Ge2 Pd2 Y1 [I4/mmm, no. 139] by r2SCAN-L → cell volume per atom 18.4 Å³ per atom
Fe1 Y8 [P-62m, no. 189] by SevenNet-l3i5 (machine-learned potential) → cell volume per atom 29.7 Å³ per atom
Ca1 N2 Sn1 [Pmmn, no. 59] by r2SCAN → cell volume per atom 15.3 Å³ per atom
Al1 La1 O1 [P4/nmm, no. 129] by OFR2 → cell volume per atom 22.0 Å³ per atom
Os4 Pd5 [I4/mmm, no. 139] by r2SCAN+rVV10 → cell volume per atom 14.4 Å³ per atom
In2PSb [P-4m2], at 6 GPa by r2SCAN → cell volume per atom 22.4 Å³ per atom
Cu1 Pd2 Sn1 [P4/mmm, no. 123], external pressure of 4 GPa by PBEsol → density of electronic states g(E) within roughly 0.2 eV on either side of the Fermi level 0.375 states/eV per atom, average electron speed at the Fermi level 7.163 10⁵ m/s
Al3 As6 In4 P1 [R3m, no. 160] by LDA (remark: doubtful: it includes the strain energy of another functional's geometry) → formation energy -0.32 eV/atom
C29H23OP [Cc, no. 9], external pressure of 1 GPa by rVV10 → maximum distance from O to its first-shell neighbors 1.512 Å, change in cell volume -6.087 %
GeBi2Te4 [R-3m] by rVV10 → calculated lowest direct bandgap 0.508 eV [experiment: band gap 0.2 eV (0 K)]
L21 MnIr2Si by HSE06 → total magnetic moment per atom 1.25 μB/atom
Cd2 Cu1 Ga1 Se4 [Pmn21, no. 31] by GW (G₀W₀@r2SCAN) (remark: doubtful) → extinction coefficient k at 589 nm 0.236
Ca3 Fe1 N3 [Cmcm, no. 63] by HSE06 → total magnetic moment per atom 0.43 μB/atom
Eu2 Ni3 [P-3m1, no. 164] by PBEsol → cell volume per atom 21.6 Å³ per atom
Cr1 Fe4 Rh1 [F-43m, no. 216], +0.75% biaxial strain parallel to (001) by LDA (remark: doubtful) → strain-induced change in total energy 1.688 meV/atom, half-trace of the in-plane stress tensor (compression negative) 3.237 GPa
Al2BN2As [P3m1], on the lattice of Al2BN2P by rSCAN → density of electronic states g(E) within roughly 0.4 eV on either side of the Fermi level 0.138 states/eV per atom
C4H12I6O4Ta2 [P-1, no. 2] by HSE06+D3 → cell volume per atom 18.1 Å³ per atom
Mg4 Nb2 S9 [P63/m, no. 176] by r2SCAN → reciprocal of the direction-averaged inverse hole effective mass 0.622 mₑ
Be1 In2 N4 Si1 [I-42m, no. 121] by r2SCAN → Debye temperature from elastic constants 575.1 K
ordered MgSe0.5S0.5 [P-4m2, no. 115], ε_[100] = -2%, uniaxial by r2SCAN → strain-induced change in total energy 1.764 meV/atom, σ (uniaxial, tension positive) -1.157 GPa
ilmenite CdSnO3, ε_[1-100] = -2.4%, uniaxial by HSE06 (remark: doubtful) → reciprocal of the direction-averaged inverse hole effective mass 2.472 mₑ
In1 N6 Sc4 Y1 [P3m1, no. 156] by PBEsol → calculated bandgap 0.33 eV
Cu3 Ru1 Ti4 [Pmm2, no. 25] by PET-OMat-S (machine-learned potential) → formation energy -0.17 eV/atom
Ga1 Pu1 Rh1 [P-62m, no. 189] by HISS (remark: not the ground state) → total magnetic moment per atom 1.76 μB/atom
Co2 Cu1 Nb1 [I4/mmm, no. 139], lattice fixed to that of MoCo2Cu by HSE12s → density of electronic states g(E) within roughly 0.2 eV on either side of the Fermi level 0.385 states/eV per atom, spin polarization near EF 3.02 %, highest spin magnetic moment among all atomic sites 1.909 Bohr magnetons
Al2 Cu1 Mn1 Pt2 Ti2 [P-4m2, no. 115] by rev-vdW-DF2 → calculated bandgap 0.00 eV
Np1 P1 [Pm-3m, no. 221] by rVV10 → density of electronic states g(E) within roughly 0.2 eV on either side of the Fermi level 1.935 states/eV per atom, average electron speed at the Fermi level 1.657 10⁵ m/s, spin polarization near EF 91.31 %, polycrystalline shear modulus in the Voigt-Reuss-Hill approximation 11.99 GPa, isotropic Young's modulus in the Voigt–Reuss–Hill (VRH) scheme 34.56 GPa, highest spin magnetic moment among all atomic sites 3.543 Bohr magnetons [experiment: Np1 P1 (Fm-3m): ordered moment 2.2 μB (for Np)]
As1 Cl2 H5 [Imm2, no. 44] by rev-vdW-DF2 → ρ_calc 1.624 g/cm3, average nearest-neighbour interatomic distance 1.532 Å, a-axis length 6.346 Å, b-axis lattice constant 6.946 Å, unit-cell edge length c 6.999 Å, mean distance between the arsenic site and the 4 closest atoms 1.525 Å
Ca2 O9 Sc4 Sr1 [R32, no. 155] by r2SCAN → cell volume per atom 13.3 Å³ per atom
Mn5 V4 [I4/mmm, no. 139] by GAM → density of electronic states g(E) within roughly 0.2 eV on either side of the Fermi level 1.030 states/eV per atom
hexagonal WC, ε_[11-20] = -1.5%, uniaxial by HSE12s → density of electronic states g(E) within roughly 0.2 eV on either side of the Fermi level 0.089 states/eV per atom, strain-induced change in total energy 5.315 meV/atom, σ (uniaxial, tension positive) -11.52 GPa
Ni3Fe [Pmmm] by r2SCAN+rVV10 → density of electronic states g(E) within roughly 0.2 eV on either side of the Fermi level 0.763 states/eV per atom, average electron speed at the Fermi level 3.607 10⁵ m/s, spin polarization near EF -64.41 %, highest spin magnetic moment among all atomic sites 3.053 Bohr magnetons, relative energy vs. the Pm-3m polymorph 58.15 meV/atom [experiment: Ni3Fe (Cu3Au type, Pm-3m): ordered moment 2.99 μB (for Fe, ordered state)]